DFT (r2SCAN) gives the (001) surface of Ir2Ni (Pnma) (15.8 Å film) an E<sub>surf</sub> of 2.59 J/m².

r2SCAN+SOC gives CoNiCu (P4/nmm, no. 129) an electronic density of states near the Fermi level (within about 0.2 eV) of 0.673 states/eV per atom, a highest spin moment of any atom of 1.897 μ_B and a highest atom-resolved orbital moment m<sub>L</sub> in absolute value of 0.069 μ_B.

DFT (r2SCAN) predicts that TaMo<sub>2</sub>CN<sub>2</sub> (P-6m2, no. 187) has an a-axis lattice constant of 2.910 Å, a unit-cell edge length c of 8.498 Å, a ρ<sub>calc</sub> of 11.00 g/cm³, a mean distance to the closest neighbouring atom of 2.193 Å and a separation of the closest pair of atoms of 2.183 Å.

DFT-PBEsol predicts that a neutral Li interstitial defect (Li<sub>i</sub>) in RbIrPoO<sub>6</sub> (P312, no. 149) (27 atoms per supercell) has a M<sub>tot</sub> per cell of 5 μ_B and a highest spin moment of any atom of 0.738 μ_B.

DFT-PBEsol predicts that MoPtNi<sub>2</sub>(100) surface (I-4m2, no. 119) (film thickness 5.4 Å) has an E<sub>surf</sub> of 2.92 J/m².

PET-MAD-S 1.6 (machine-learned potential) gives Sr<sub>2</sub>NH (strontium nitride hydride) (R-3m, no. 166) an enthalpy of formation of -0.78 eV atom⁻¹.

DFT-PBEsol gives the (0001) facet of Sc<sub>2</sub>Te<sub>3</sub> (scandium(III) telluride) (R-3c, no. 167) (film thickness 9.9 Å) an EA of 4.77 eV.

hybrid DFT (HSE06) gives BaIn<sub>2</sub>Te<sub>4</sub>(100) surface (I422, no. 97) (film thickness 12.7 Å) a calculated E<sub>gap</sub> of 2.04 eV.

DFT (r2SCAN) predicts that a (110) film of MoCr (about 10 Å thick) has a calculated E<sub>gap</sub> of 0.00 eV.

hybrid DFT (HSE06) predicts that a neutral Cd antisite on the Hg site (Cd<sub>Hg</sub>) (site 2 of 4) in CdHg<sub>4</sub>S<sub>2</sub>Se<sub>3</sub> (Imm2, no. 44) (relative to the pure elements, supercell of 30 atoms) (remark: doubtful: it includes the strain energy of another functional's geometry) has a formation energy E<sub>f</sub> of -1.07 eV.

DFT (r2SCAN) gives NbVAl<sub>6</sub> (P4/mmm, no. 123) an a-axis lattice constant of 3.793 Å and a unit-cell edge length c of 8.406 Å.

DFT (r2SCAN) gives Y<sub>5</sub>ScCu<sub>4</sub> (P4/mmm, no. 123) an electronic density of states near the Fermi level (within about 0.2 eV) of 0.837 states/eV per atom.

DFT-PBEsol predicts that Sr<sub>5</sub>AgO<sub>6</sub>(010) surface (C2/m, no. 12) (film thickness 5.3 Å) has an electronic density of states near the Fermi level (within about 0.2 eV) of 0.309 states/eV per atom.

r2SCAN+SOC gives La<sub>3</sub>IrPd<sub>2</sub>Sn<sub>3</sub>(10-10) surface (P-62m, no. 189) (film thickness 19.6 Å) (remark: doubtful: it includes the strain energy of another functional's geometry) an E<sub>surf</sub> of 1.09 J/m².

HSE12s predicts that Ti<sub>2</sub>Te<sub>3</sub>(010) surface (C2/m, no. 12) (film thickness 7.5 Å) has an IP of 4.93 eV.

vdW-DF-C09 gives a (110) film of YAuAgIn (about 10 Å thick, with Cu for the outermost Ag) a work function φ of 3.49 eV.

DFT (r2SCAN) predicts that a (100) film of CaScTaIr<sub>2</sub> (thickness ≈ 9 Å, Rh substituted for the outermost Ir) has a net magnetic moment μ of 0.09 μB per atom.

DFT (r2SCAN) gives a neutral vacancy on the Ga sublattice (V<sub>Ga</sub>) (site 4 of 4) in In<sub>3</sub>Ga<sub>5</sub>P<sub>2</sub>As<sub>6</sub> (C2, no. 5) (relative to the pure elements, supercell of 32 atoms) a formation energy E<sub>f</sub> of 3.74 eV.

DFT (LDA) gives Tl substituting for Cs in CsHIF7 (P-1) (1 in 4) (remark: doubtful: it includes the strain energy of another functional's geometry) a substitution energy E<sub>sub</sub> of 3.12 eV.

DFT-PBEsol predicts that NiAgCu<sub>2</sub>(11-20) surface (R-3m, no. 166) (film thickness 6.6 Å) has an electronic density of states near the Fermi level (within about 0.2 eV) of 0.698 states/eV per atom.

In experiments on WSeS (P3m1), the optical gap is 1.84 eV (film, 1 layer, photoluminescence band centre). r2SCAN+rVV10 gives P on the S site (P<sub>S</sub>) in WSeS (tungsten sulfoselenide) (P-6m2, no. 187) (1/8 substitution) a calculated widest band gap in the vicinity of the Fermi level of 0.719 eV and a calculated energy separation between the highest filled and lowest empty states of 0.000 eV.

r2SCAN-L predicts that Cu<sub>2</sub>AgSn<sub>3</sub>Sb<sub>3</sub> (R3, no. 146) has a calculated E<sub>gap</sub> of 0.00 eV.

hybrid DFT (HSE06) gives Ti<sub>2</sub>GeSi<sub>3</sub>(110) surface (Pmm2, no. 25) (film thickness 9.0 Å) a work function φ of 3.93 eV.

DFT (LDA) gives a (110) film of Cs<sub>2</sub>RbScF<sub>6</sub> (thickness: approx. 13 Å, indexing: ordered cell) a calculated direct band gap of 5.579 eV.